First-principles data

wurtzite ZnO [P63mc], +1.6% biaxial strain in the (0001) plane / DFT (PBEsol) (remark: without LO-TO splitting) / highest-frequency Γ mode without LO–TO splitting 517 cm⁻¹; vs lab value: ZnO (P63mc): highest zone-centre phonon 552 cm⁻¹ (the silent B1 mode, at 10 K, by inelastic neutron scattering, on a single crystal)
ZnSiN<sub>2</sub> (zinc silicon nitride) [P3m1, No. 156] / DFT (PBEsol) (remark: without LO-TO splitting) / highest-frequency Γ mode without LO–TO splitting 1005 cm⁻¹
rock-salt PbSe [Fm-3m] / DFT (PBEsol) (remark: without LO-TO splitting) / highest-frequency Γ mode without LO–TO splitting 52 cm⁻¹; vs lab value: zone-centre TO phonon 44 cm⁻¹ (NaCl type, 77 K)
trigonal yttrium oxyfluoride, at p = 5 GPa / SevenNet-0 (machine-learned potential) (remark: without LO-TO splitting) / highest-frequency Γ mode without LO–TO splitting 465 cm⁻¹
D022 niobium trialuminide, uniaxially strained by -2% along [110] / PET-MAD-S 1.6 (machine-learned potential) (remark: without LO-TO splitting) / highest-frequency Γ mode without LO–TO splitting 385 cm⁻¹
D022 vanadium trialuminide [I4/mmm, No. 139] / MACE-MPA-0 (machine-learned potential) (remark: without LO-TO splitting) / highest-frequency Γ mode without LO–TO splitting 330 cm⁻¹
fluorite-type LaH2 [Fm-3m] / DFT (PBEsol) (remark: without LO-TO splitting) / highest-frequency Γ mode without LO–TO splitting 962 cm⁻¹
intermetallic AuAg<sub>2</sub>In [P3m1, No. 156] / PET-OMat-S (machine-learned potential) (remark: doubtful: it relaxed to a cell whose proportions differ from the given one's by over 8%; without LO-TO splitting) / highest-frequency Γ mode without LO–TO splitting 154 cm⁻¹
L12 Pt<sub>3</sub>Sc [Pm-3m, No. 221] / DFT (PBEsol) (remark: without LO-TO splitting) / highest-frequency Γ mode without LO–TO splitting 235 cm⁻¹
HfZr<sub>2</sub>NbN<sub>4</sub> (hafnium zirconium niobium nitride) [P-6m2, No. 187] / PET-OMAD-S (machine-learned potential) (remark: without LO-TO splitting) / highest-frequency Γ mode without LO–TO splitting 638 cm⁻¹
ordered In<sub>0.25</sub>Al<sub>0.75</sub>P<sub>0.5</sub>As<sub>0.5</sub> [P-4m2, No. 115] / DFT (PBEsol) (remark: without LO-TO splitting) / highest-frequency Γ mode without LO–TO splitting 418 cm⁻¹
V2CN [P-6m2] / r2SCAN meta-GGA (remark: without LO-TO splitting) / highest-frequency Γ mode without LO–TO splitting 699 cm⁻¹
MoP [P-6m2], +3% biaxial strain in the (10-10) plane / DFT (PBEsol) (remark: without LO-TO splitting) / highest-frequency Γ mode without LO–TO splitting 385 cm⁻¹; vs lab value: unstrained MoP (P-6m2): highest zone-centre phonon 409 cm⁻¹ (single crystal, Raman at room temperature)
intermetallic NbTiMo [I4mm, No. 107] / r2SCAN meta-GGA (remark: without LO-TO splitting) / highest-frequency Γ mode without LO–TO splitting 238 cm⁻¹
B2 RuAl [Pm-3m] / PET-OMAD-S (machine-learned potential) (remark: without LO-TO splitting) / highest-frequency Γ mode without LO–TO splitting 317 cm⁻¹
SbAlP<sub>2</sub> [P3m1, No. 156] / PET-OMAD-S (machine-learned potential) (remark: without LO-TO splitting) / highest-frequency Γ mode without LO–TO splitting 469 cm⁻¹